chalcopyrite cadmium germanium arsenide
functional: rev-vdW-DF2
bulk modulus: 55 GPa
experimental value: bulk modulus 69.7 GPa

Pd2Ga in #62
functional: MS2
lattice constant a: 5.471 Å
lattice constant b: 4.043 Å
lattice constant c: 7.773 Å
experimental value: a = 5.483, b = 4.056, c = 7.786 Å (295 K, diffraction, on the paper's own axes)

thallium bismuth telluride in #166
functional: HSE06
lattice constant a: 4.537 Å
lattice constant c: 23.758 Å
experimental value: a = 4.526, c = 23.116 Å (CsCl2I type)

cubic Laves phase NdIr2
functional: SCAN
lattice constant a: 7.587 Å
experimental value: a = 7.605 Å (C15 Cu2Mg type)

BaV2O6·H2O in #19
functional: HSE06
calculated band gap: 4.89 eV

Mn3Ta2O8 in I41/a
functional: r2SCAN+D4
remark: in its own antiferromagnetic order
net magnetic moment: 0.00 μB per atom

lacunar spinel AlV4S8 in #216
functional: LDA
net magnetic moment: 0.00 μB per atom

sodium metasilicate in #36
functional: HSE06
calculated band gap: 5.69 eV

B2 PdAl in #221
functional: PET-OMATPES (a learned potential that was trained on r2SCAN), at its own relaxed structure and not DFT's
volume: 14.2 Å³ per atom

YNiAl2 in #63
functional: r2SCAN
cohesive energy: 4.67 eV per atom

PrScO3 in Pnma
functional: PBE+D3
formation energy: -3.53 eV per atom

LFP in #62
functional: LDA
calculated band gap: 0.00 eV

cubic SrF2 in Fm-3m
functional: OFR2
longitudinal speed of sound: 5.45 km/s
transverse speed of sound: 3.03 km/s
Debye temperature: 399 K
experimental value: longitudinal speed of sound 5.208 km/s (300 K, Hill average of single-crystal elastic constants), transverse speed of sound 2.844 km/s (fluorite, 300 K, Hill average of single-crystal constants, ultrasonic pulse), Debye temperature 378 K (cubic, single crystal)

layered monoclinic germanium(IV) sulfide
functional: rev-vdW-DF2
volume: 25.9 Å³ per atom
experimental value: volume 25.78 Å³/atom (diffraction)

Li2Pd3B in #212
functional: PBE0
lattice constant a: 6.774 Å
experimental value: a = 6.7 Å (polycrystal, electron diffraction)

tungsten hexachloride in #148
functional: BLYP
remark: it relaxed far from the starting structure
volume: 137.5 Å³ per atom
experimental value: volume 25.50 Å³/atom (diffraction)

AsI3 in R-3
functional: HSE06
lattice constant a: 7.616 Å
lattice constant c: 23.356 Å
experimental value: a = 7.248, c = 21.548 Å (rhombohedral)

infinite-layer LaNiO2
functional: MS2
bulk modulus: 161 GPa

BiSbTeSe2 in #160
functional: r2SCAN0
formation energy: -0.29 eV per atom

Tl6SI4 in #128
functional: PBE
lattice constant a: 9.560 Å
lattice constant c: 9.957 Å
experimental value: a = 9.176, c = 9.588 Å (293 K, diffraction)

wolframite-type MgMoO4 in P2/c
functional: PBE0
static dielectric constant: 14.7
experimental value: MgMoO4 (C2/m): static permittivity 7 (polycrystal, microwave measurement)

LaNi in #63
functional: AM05
formation energy: -0.27 eV per atom
experimental value: formation enthalpy -49.6 kJ/mol (CrB type)

Rb4Ge(P2S6)2 in C2/c, on the r2SCAN+rVV10 structure
functional: G0W0 from HSE06
calculated least direct gap: 4.29 eV

BaTiSi3O9 in #188
functional: vdW-DF2
isotropic shear modulus: 55.7 GPa
isotropic Young's modulus: 142 GPa
isotropic Poisson's ratio: 0.279
elastic constant C11: 177 GPa
elastic constant C12: 62.0 GPa
elastic constant C13: 73.5 GPa

RbCu2VS4 in #40, single point on the r2SCAN geometry
functional: DD-RSH-CAM with spin-orbit coupling
calculated band gap: 3.06 eV
experimental value: band gap 1.45 eV (optical measurement)

titanium mononitride
functional: PBEsol
longitudinal speed of sound: 10.2 km/s
transverse speed of sound: 6.05 km/s
Debye temperature: 945 K
experimental value: longitudinal speed of sound 9.4 km/s (Brillouin scattering), transverse speed of sound 5.72 km/s (Brillouin scattering), Debye temperature 636 K (B1, calorimetric, computed per mole of metal atoms only, low-temperature specific heat)

hexagonal close-packed lutetium
functional: BLYP
isotropic shear modulus: 29.7 GPa
isotropic Young's modulus: 73.2 GPa
isotropic Poisson's ratio: 0.230
elastic constant C11: 85.4 GPa
elastic constant C12: 27.2 GPa
elastic constant C13: 23.2 GPa
experimental value: shear modulus 27 GPa (polycrystal, 298 K), Young's modulus 68.6 GPa, Poisson's ratio 0.261 (polycrystal, 295 K), C11 86.2 GPa (295 K, measured values compiled by Hearmon), C12 32 GPa (single crystal, ultrasonic), C13 28 GPa (single crystal)

TlTaS3 in Pnma, on the r2SCAN structure
functional: DD-r2SCANH with spin-orbit coupling
calculated band gap: 1.22 eV
experimental value: optical gap 0.78 eV (at an unstated temperature)

lead sesquioxide in #14
functional: r2SCAN0
formation energy: -1.01 eV per atom
experimental value: formation enthalpy -491.7 kJ/mol (298 K)

PdCrO2 in R-3m
functional: revPBE+D3
spin moment of Cr: 2.19 μB
experimental value: ordered moment 2.2 μB (for Cr, at 2 K, by neutron diffraction, on a single crystal)

C15 HfZn2 in #227
functional: r2SCAN+rVV10
spin moment of Hf: 0.60 μB

indium(III) antimonide
functional: PET-MAD (a learned potential that was trained on r2SCAN), at its own relaxed structure and not DFT's
formation energy: -0.24 eV per atom
experimental value: formation enthalpy -30.5 kJ/mol (zincblende, 300 K)